{"compound": "AlGaSTe2", "space_group": "Cc", "method": "r²SCAN", "volume per atom [Å3/atom]": 29.4}
{"compound": "Ca2Au", "space_group": "I4/mmm", "method": "SevenNet-0 (machine-learned potential)", "volume per atom [Å3/atom]": 29.8}
{"compound": "monoclinic Ag2VPO6", "space_group": "No. 12", "system": "-2% (010) biaxial strain", "method": "r²SCAN", "volume per atom [Å3/atom]": 11.8, "experiment": "unstrained Ag2VPO6 (C2/m): volume 12.33 Å³/atom (diffraction)"}
{"compound": "rhombohedral In5Ga2P5As2", "space_group": "No. 160", "system": "-1.5% (0001) biaxial strain", "method": "PET-MAD-S 1.6 (machine-learned potential)", "volume per atom [Å3/atom]": 24.4}
{"compound": "orthorhombic zinc germanium nitride", "space_group": "No. 33", "system": "+1% axial strain in the [100] direction", "method": "PET-MAD-S 1.6 (machine-learned potential)", "volume per atom [Å3/atom]": 11.4, "experiment": "unstrained ZnGeN2 (Pna21): volume 11.40 Å³/atom (diffraction)"}
{"compound": "Pb3Sn3Se2Te4", "space_group": "C2/m", "method": "HISS", "volume per atom [Å3/atom]": 31.7}
{"compound": "RuCuZn", "space_group": "P4/nmm", "method": "MS-B86bl", "volume per atom [Å3/atom]": 12.9}
{"compound": "TiTaNbRh", "space_group": "F-43m", "method": "PET-OMAD-S (machine-learned potential)", "volume per atom [Å3/atom]": 15.9}
{"compound": "cubic intermetallic NbW2Mo", "space_group": "No. 216", "method": "LDA", "volume per atom [Å3/atom]": 15.7}
{"compound": "YIn3N4", "space_group": "P-43m", "method": "r²SCAN", "volume per atom [Å3/atom]": 16.2}
{"compound": "Sc4GaN5", "space_group": "I4/m", "method": "MS1", "volume per atom [Å3/atom]": 11.2}
{"compound": "tetragonal LiLa2AuO2Te2", "space_group": "No. 115", "system": "+1.5% (001) biaxial strain", "method": "HISS", "volume per atom [Å3/atom]": 21.9}
{"compound": "BiSbSTeSe", "space_group": "Cm", "system": "-1% biaxial strain in the (100) plane", "method": "r²SCAN+D4", "volume per atom [Å3/atom]": 29.5}
{"compound": "trigonal intermetallic NiRu2", "space_group": "No. 164", "method": "SG4", "volume per atom [Å3/atom]": 12.6}
{"compound": "RbMgH2F", "space_group": "P4/mmm", "method": "r²SCAN", "volume per atom [Å3/atom]": 13.6}
{"compound": "tetragonal intermetallic VCuAl2", "space_group": "No. 123", "method": "PBEsol", "volume per atom [Å3/atom]": 13.3}